DFT results

| Crystal | Symmetry | System | observed | Theory | Remark | Result |
|---|---|---|---|---|---|---|
| Ti$_{2}$CN(110) | P4/mmm | 6.4 Å film | - | GGA-PBEsol | - | surface energy 1.66 J/m2 |
| NiSi2 | Fm-3m | (111) surface, 9.4 Å film | - | GGA-PBE | - | nearest-neighbor distance averaged over all atoms 2.330 Å; z$_{max}$ − z$_{min}$ of the slab's atomic positions 7.617 Å; minimum atomic pair distance r$_{min}$ 2.320 Å |
| Ba2HfSi2O8 | P4bm | - | - | DFT-LDA | - | calculated bandgap energy 4.32 eV |
| ordered Cd$_{0.75}$Hg$_{0.25}$Se$_{0.25}$Te$_{0.75}$(11$\bar{2}$0) | R3m | 6.8 Å film | - | GGA-PBE | doubtful: it includes the strain energy of another functional's geometry | surface energy 0.26 J/m2 |
| In2Ga3Sb5 | Cm | neutral Ga vacancy (site 2 of 3), 30-atom cell | - | GGA-PBE | - | mean outward NN displacement Δr around the defect -0.331 Å; largest displacement magnitude among host-lattice atoms 0.773 Å |
| B4 MgO | - | - | MgO (Fm-3m): band gap = 7.8 eV | HSE06 hybrid DFT | - | calculated bandgap energy 5.08 eV |
| NiAsSe(001) | P2$_{1}$3 | 11.8 Å film | - | r2SCAN meta-GGA | - | work function Φ 4.99 eV |
| ordered WSe$_{0.25}$Te$_{1.75}$ | P3m1 | neutral selenium on the tellurium site (Se$_{Te}$) (site 6 of 7), 36-atom cell | - | rev-vdW-DF2 | - | calculated max. energy gap near E$_{F}$ 0.469 eV; calculated HOMO-LUMO gap 0.469 eV |
| TaWTiC$_{3}$(11$\bar{2}$0) | P3m1 | 6.2 Å film | - | GGA-PBEsol | - | nearest-neighbor distance averaged over all atoms 2.066 Å; z$_{max}$ − z$_{min}$ of the slab's atomic positions 4.745 Å; minimum atomic pair distance r$_{min}$ 2.010 Å |
| Al$_{8}$C$_{4}$SO$_{3}$ | R3m | - | - | GGA-PBEsol | doubtful | mean atomic volume 13.0 Å³/atom |
| LiI | Fm$\bar{3}$m | - | electronic permittivity = 3.8, refractive index = 1.955 (at 589.3 nm) | r2SCAN meta-GGA | - | one-third of the trace of the high-frequency dielectric tensor 3.807; mean long-wavelength refractive index 1.951; optical anisotropy Δn (n$_{e}$ − n$_{o}$) 0.000 |
| Mg3ICl5 | P31m | sheet, 1 layer | - | r2SCAN+rVV10 | - | heat of formation -2.03 eV atom⁻¹ |
| ordered CuIn$_{0.5}$Al$_{0.5}$O$_{2}$ | R$\bar{3}$m | mercury dopant on an indium site (Hg$_{In}$), 1 in 4 | - | RPBE | doubtful: a missing or small moment may come from starting with too little spin, or none | total magnetization of the cell 0.000 μB; highest spin moment of any atom 0.000 μB |
| SbNiO$_{3}$ | R3 | chlorine dopant on an oxygen site (Cl$_{O}$) (site 2 of 2), 1 in 24 | - | r2SCAN meta-GGA | doubtful: it includes the strain energy of another functional's geometry | substitution energy E$_{sub}$ 2.82 eV |
| cubic antiperovskite Na$_{3}$OCl | - | - | - | GGA-PBEsol | - | calculated max. energy gap near E$_{F}$ 2.118 eV; calculated HOMO-LUMO gap 2.118 eV |
| ordered Ge$_{0.25}$Si$_{0.75}$O$_{2}$ | P2/m | neutral germanium monovacancy (V$_{Ge}$), 48-atom cell | - | GGA-PBE | doubtful: the moment doesn't fit the electron count, so bands are partly filled on this k-mesh | calculated max. energy gap near E$_{F}$ 3.574 eV; calculated HOMO-LUMO gap 0.000 eV |
| TaNbAsP | Imm2 | (100) surface, 5.0 Å film | - | GGA-PBEsol | - | average DOS within approximately ±0.2 eV of the Fermi level 0.706 states/eV per atom |
| Ca3BN3 | P4/mmm | (110) surface, 12.5 Å film | - | GGA-PBEsol | - | VBM depth below vacuum 2.74 eV |
| ordered GaSe$_{0.875}$S$_{0.125}$ | P3m1 | - | - | PET-OMat-S+D3(BJ) (machine-learned potential) | - | single-crystal elastic constant C44 8.80 GPa |
| Sn$_{2}$Pb$_{2}$Pd | P2/c | - | - | PET-MAD-S 1.6 (machine-learned potential) | - | mean atomic volume 26.2 Å³/atom |
| AgZr$_{2}$(001) | I4/mmm | 18.2 Å film | - | PET-MAD-S 1.6 (machine-learned potential) | - | surface energy 2.54 J/m2 |
| η-MgZn2 | P63/mmc | Cd substituting for Mg, 1 in 12 | - | PET-OMAD-S (machine-learned potential) | - | substitution energy E$_{sub}$ 0.34 eV |
| Ga2SeS | P-6m2 | Cd substituting for Ga (next to 1 Ga and 3 Se), 1 in 16 | - | DFT-LDA | doubtful: the moment doesn't fit the electron count, so bands are partly filled on this k-mesh | total magnetization of the cell 0.556 μB; highest spin moment of any atom 0.029 μB |
| 6R-TaS$_{2}$ | - | neutral tantalum monovacancy (V$_{Ta}$) (site 1 of 2), 24-atom cell, S-rich | - | vdW-DF | doubtful: it includes the strain energy of another functional's geometry | E$_{form}$ 0.27 eV |